Comparing methods with experiment: lattice constant a

ReAg2Cl6 (R-3): expt.: 6.573 Å (293 K, diffraction) | calculated: rev-vdW-DF2 6.509 Å
Gd2Zn17 (R-3m): expt.: 8.996 Å (diffraction) | calculated: PBE 9.012 Å
ilmenite-type ZnSiO3: expt.: 4.746 Å (ilmenite) | calculated: PBEsol 4.765 Å; HSE06 4.744 Å; PBE 4.806 Å
Mo3Co3C (Fd-3m): expt.: 11.058 Å (295 K, time-of-flight powder neutron diffraction); 11.07 Å (powder X-ray diffraction) | calculated: PBE 11.04 Å
half-Heusler HfRhSb (F-43m): expt.: 6.236 Å (MgAgAs type) | calculated: r²SCAN 6.265 Å
Laves phase Mg2Cu3Si: expt.: 5 Å (MgZn2 type (C14)) | calculated: r²SCAN 4.978 Å
ScMn2NbO6 (R3): expt.: 5.326 Å (synchrotron powder X-ray diffraction at room temperature) | calculated: PBE+U 5.388 Å
HoCu2Si2 (I4/mmm): expt.: 3.952 Å (293 K, neutron powder diffraction); 3.951 Å (ThCr2Si2 type, powder, 300 K, X-ray diffraction) | calculated: PBEsol 3.923 Å
Ba7F12Cl2 (P-6): expt.: 10.635 Å (single crystal, 294 K, single-crystal X-ray diffraction) | calculated: HSE06 10.67 Å; r²SCAN 10.64 Å
L10 MnPd: expt.: 2.877 Å (diffraction) | calculated: r²SCAN 2.892 Å; PBE 2.846 Å
K3ErV2O8 (P-3m1): expt.: 5.88 Å (single crystal, 293 K, single-crystal X-ray diffraction) | calculated: PBEsol 5.877 Å
hexagonal perovskite Ba5Nb4O15: expt.: 5.79 Å (powder XRD); 5.788 Å (5H); 5.795 Å (293 K, powder X-ray diffraction) | calculated: PBEsol 5.767 Å; HSE06 5.792 Å; PBE 5.845 Å
sederholmite (NiSe): expt.: 3.661 Å (hexagonal NiAs type, 293 K, powder X-ray diffraction); 3.66 Å (NiAs type, composition may deviate from nominal); 3.67 Å (NiAs type); 3.658 Å (diffraction) | calculated: LDA 3.621 Å; PBEsol 3.651 Å; PBE 3.702 Å
B2 ErAu: expt.: 3.527 Å (diffraction); 3.535 Å (diffraction) | calculated: r²SCAN 3.536 Å; PBE 3.567 Å; LDA 3.47 Å
thiospinel CoNi2S4 (Fd-3m): expt.: 9.424 Å (X-ray and neutron powder diffraction); 9.43 Å (siegenite, spinel type); 9.418 Å (spinel) | calculated: PBE 9.397 Å
NiAsSe (P213): expt.: 5.847 Å (diffraction); 5.845 Å | calculated: PBE 5.879 Å; PBEsol 5.781 Å